First-principles data

Within DFT-r2SCAN, NaGdRhH6 (F-43m) is found to have an E_f of -0.51 eV/atom.

In1 Na1 S2 (R-3m) was studied in DFT-r2SCAN, where its mass per unit volume equals 4.00 g/cc, its decomposition energy (negative if stable) equals -72 meV atom⁻¹ and its E_coh per atom equals 3.45 eV/atom.

As1 Ce2 O2 (P-3m1) was studied in DFT-r2SCAN, where its volume per atom equals 18.9 Å3/atom.

Li8 Si1 Sn1 (I41/a) was studied in derived from the RPA on formation and cohesion (on r2SCAN's orbitals), where its E_form(RPA) normalised by the number of Li atoms equals -0.37 eV.

Within DFT-r2SCAN, Ti2RuZn (Fm-3m) is found to have a volume per atom of 14.9 Å3/atom.

NaN5 (Cm) was studied in DFT-HSE06, where its computed E_g^dir equals 7.29 eV, its mass per unit volume equals 1.94 g/cc and its decomposition energy (negative if stable) equals 134 meV atom⁻¹.

Within DFT-HSE06, ThCr2Si2-type BaCu2S2 is found to have a computed E_g^dir of 1.42 eV. Measurements on BaCu2S2 (α, Pnma) find a band gap of 2.3 eV.

Within DFT-r2SCAN, B4 Ga2 Os9 W5 (Cmmm) is found to have a B_0 of 339 GPa.

Within spin-polarised G0W0@HSE06 (with PBE+U's spin-orbit coupling added), manganese titanate (R3c) (start: HSE06) is found to have a QP band gap E_g (G0W0/HSE06, with SOC) of 3.98 eV, an exchange splitting of the conduction band minimum from G0W0 on top of HSE06 including spin-orbit coupling of 0.00 eV and a HSE06+G0W0+SOC energy of the lowest empty d level relative to the conduction band minimum of 0.00 eV.

Within DFT-PBE, K3FeS4 (Fmm2) is found to have a mass per unit volume of 2.20 g/cc and an E_coh per atom of 3.25 eV/atom.

Within DFT-r2SCAN, F6 Pb2 Sn1 (P31m) is found to have a volume per atom of 16.4 Å3/atom.

Within r2SCAN+U, F20 Mn7 Rb6 (C2/m) is found to have a volume per atom of 16.0 Å3/atom.

Within DFT-r2SCAN, Ba3 Mn2 Ni4 P6 (I4/mmm) is found to have a mass per unit volume of 5.40 g/cc, a decomposition energy (negative if stable) of 6 meV atom⁻¹, an E_coh per atom of 4.37 eV/atom and a Fermi-level density of states of 0.48 per eV per atom.

Within DFT-r2SCAN, Al3 B1 O6 (P1) is found to have a volume per atom of 8.4 Å3/atom.

Eu1 Fe2 Si2 (I4/mmm) was studied in DFT-r2SCAN, where its volume per atom equals 16.2 Å3/atom.

Bi1 K1 Mg1 (P4/nmm) was studied in r2SCAN+rVV10, where its computed VBM–CBM gap equals 0.98 eV. Experimentally, Bi1 K1 Mg1 (P4/nmm) has a band gap of 0.02 eV (single crystal, 5.2 K, scanning tunnelling spectroscopy).